DFT results

Formula; Space group; Case; Functional; Calculated band gap [eV]; experimental value
intermetallic Ba₃Ca₂Bi₃; P4̄m2; -; GGA-PBE; 0.00; -
elemental manganese; I4/mmm; -; r²SCAN; 0.00; Mn (β, P4132): band gap = 0 eV (metallic, no gap)
lead zirconium titanium oxide (Pb₃Zr₂TiO₉); Cm; -; HSEsol; 4.11; -
GeSi₆C₇; I4̄m2; -; GFN1-xTB (tight binding); 1.97; -
SiGe; P3m1; pressure: 1 GPa; SCAN; 0.49; Si0.5Ge0.5 (alloy, amorphous): optical gap = 1.43 eV (film, hydrogenated a-Si,Ge:H, about 50 at.% Ge, magnetron sputtered, Tauc plot)
LaBiAl2O6; P4/mmm; -; HSE06; 4.46; -
Cs₂SnGeI₆; P4/m; uniaxially strained by -3% along [001]; HSE06; 0.91; Cs2SnGeI6 (alloy, R3m): band gap = 1.5 eV (film, optical absorption)
magnesium zinc nitride (Mg₂ZnN₂); I4/mmm; -; GGA-PBE; 0.42; -
LaYGa2O6; R32; -; HSE06@PBE; 5.07; -
Al₃P₂As; Imm2; uniaxially strained by -1.5% along [001]; GW (G0W0 from PBE); 2.10; -
MgCo₆Si₄Ge₂; P3m1; +1% isotropic strain within the (0001) plane; GGA-PBEsol; 0.00; -
MgSnBi2; R3m; -; GGA-PBE; 0.00; -
potassium mercury arsenide (K₂HgAs); P6₃/mmc; -1% isotropic strain within the (101̄0) plane; GGA-PBE; 0.00; -
magnesium hafnium zirconium silicide (Mg₂HfZrSi₂); P3̄m1; -; LAK; 0.00; -
zirconium(IV) oxide; P4₂/nmc; +2% biaxial strain parallel to (110), zero out-of-plane strain; HSE06@PBE; 6.03; unstrained ZrO2 (tetragonal, P42/nmc): band gap = 5.8 eV
AlB₅P₆; Amm2; -; r²SCAN+D3(BJ)+SOC; 0.00; -